At the PBE level, monoclinic Mo₂W₃HfN₆ (C2/m, #12) (at 4 GPa) shows a volume of 10.3 Å^3/atom.

In experiments on ReSTe (F-43m), the volume is 21.19 Å³/atom (diffraction). At the PBE+D3(BJ) level, rhombohedral ReSTe (R3m, #160) shows a volume of 19.7 Å^3/atom.